Zr2TiSnS6Se2 (space group Cm, No. 8) by rVV10 → formation energy -1.24 eV per atom
AgCuAl2Te4 (space group I-42m) by PET-OMat-S+D3(BJ) (machine-learned potential) → formation energy -0.24 eV per atom
WRu3Si4 (space group R3, No. 146) by PBEsol → volume 13.2 Å³ per atom
Pb4Ge3Sn (space group P3m1, No. 156) by SCAN → formation energy 0.21 eV per atom
TiAs2O6Cl2 (space group P-3, No. 147) by GW (G₀W₀@HSE06) → calculated band gap 6.38 eV
Si2S3O (space group C2) by r²SCAN+D3(BJ) → calculated band gap 3.78 eV
BaAl2Se2Te2 (space group Cccm), -1% uniaxial strain along [100] by DD-r²SCANH+SOC → calculated smallest direct gap 3.953 eV
HfSnO4 (space group Cmmm, No. 65), 2.5 GPa by WC → calculated band gap 2.41 eV
CuAlSiSe4 (space group I-4, No. 82) by PBEsol → calculated smallest direct gap 1.871 eV
Mo2PdTe3Se3 (space group R3, No. 146) by r²SCAN+rVV10 → lowest optical phonon at the zone centre (negative if imaginary) -85.94 cm⁻¹
Sr2ScAuO6 (space group Fm-3m) by MACE-MPA-0 (machine-learned potential) → longitudinal speed of sound in a polycrystal 6.071 km/s, transverse speed of sound in a polycrystal 3.328 km/s, elastic Debye temperature 464.8 K
beta-germanium(IV) nitride, +2.4% shear deformation between [1-100] and [11-20] by PBEsol → lowest optical phonon at the zone centre (negative if imaginary) 104.8 cm⁻¹, mean electronic relative permittivity 5.191, long-wavelength refractive index (mean over directions) 2.278; vs measured: unstrained Ge3N4 (Fd-3m): refractive index = 2.4 (Brillouin scattering combined with laser ultrasonics)
BaPt4Al (space group F-43m, No. 216) by r2SCAN → formation energy -0.49 eV per atom
Hf3S5Se (space group Cm) by r²SCAN+D3(BJ) → formation energy -1.83 eV per atom
GeSi2 (space group P3m1) by HISS → calculated band gap 1.20 eV
Hg4SeTe3 (space group Pm) by Stillinger-Weber (force field) (remark: without LO-TO splitting) → highest zone-center phonon 201 cm⁻¹
Sc6SiGeC2 (space group Fm-3m), +0.8% biaxial strain in the (001) plane by r2SCAN → lowest optical phonon at the zone centre (negative if imaginary) 78.49 cm⁻¹
lanthanum orthoantimonate (space group I41/a, No. 88) by PBEsol → elastic Debye temperature 301.5 K
TiNi2 (space group Cmcm, No. 63), uniaxial strain ∥ [010]: -1% by HSE06 (remark: doubtful: the average over energy may be far from the value at the Fermi level itself, and can even change the other way) → density of states within about 0.2 eV of the Fermi level 0.491 states/eV per atom
Rh4Cu (space group I4/m) by PBEsol → formation energy 0.05 eV per atom
AgCoP (space group P4/nmm, No. 129) by PBEsol → formation energy -0.26 eV per atom
mercuric molybdate (space group C2/c, No. 15), -2.4% (100) biaxial strain by r2SCAN → lattice constant b 5.989 Å, lattice constant c 5.015 Å, density 7.470 g/cm³, mean distance to the nearest neighbour 1.845 Å, shortest distance from Mo to its first shell of neighbours 1.725 Å, longest distance from Mo to its first shell of neighbours 1.926 Å; vs measured: HgMoO4 (C2/c): a = 11.282, b = 6.055, c = 5.154 Å (structure determination, on the paper's own axes)
LuAgSSe (space group R-3m, No. 166), -1.5% (11-20) biaxial strain by PBEsol (remark: without LO-TO splitting) → highest zone-center phonon 301 cm⁻¹
CdGaAlSeS2Te (space group P1, No. 1) by rVV10 → electron effective mass 0.17 electron masses
beta-Si3N4 (space group P63/m), +3.38% shear strain between [0001] and [11-20] by LDA → energy relative to the unstrained cell 3.700 meV/atom, shear stress 3.424 GPa
SnZnSe2 (space group P63mc, No. 186) by r²SCAN+rVV10 (remark: without LO-TO splitting) → highest zone-center phonon 232 cm⁻¹
TlInPbBr2I2 (space group Cm, No. 8) by PET-MAD-S 1.6 (machine-learned potential) → formation energy -0.94 eV per atom
YGaAl3N5 (space group Imm2, No. 44) by HSE06 → calculated band gap 3.22 eV
BaScSe2 (space group R-3m, No. 166) by vdW-DF3-opt2 (remark: without LO-TO splitting) → highest zone-center phonon 221 cm⁻¹
tantalum(IV) sulfide (space group R-3m, No. 166), +6.75% shear deformation between [11-20] and [1-100] by optB86b-vdW → density of states within about 0.2 eV of the Fermi level 0.504 states/eV per atom, mean Fermi velocity 5.344 10⁵ m/s, energy relative to the unstrained cell 17.72 meV/atom, shear stress 4.292 GPa
barium monoaluminate (space group Ama2, No. 40), +2% biaxial strain in (001), no Poisson relaxation by AM05 → energy relative to the unstrained cell 8.019 meV/atom, mean in-plane stress, positive in tension 4.061 GPa
La2ScIn3Te6 (space group Cm, No. 8) by PET-OMat-S (machine-learned potential) → shear modulus (Hill average) 12.84 GPa, Young's modulus (Hill average) 32.98 GPa, highest zone-centre vibration of the computed cell 177.5 cm⁻¹, energy of mixing from ScInTe2 and LaInTe2 in the R3m structure 12.56 meV/atom, Poisson's ratio (Hill average) 0.285, longitudinal speed of sound in a polycrystal 2.785 km/s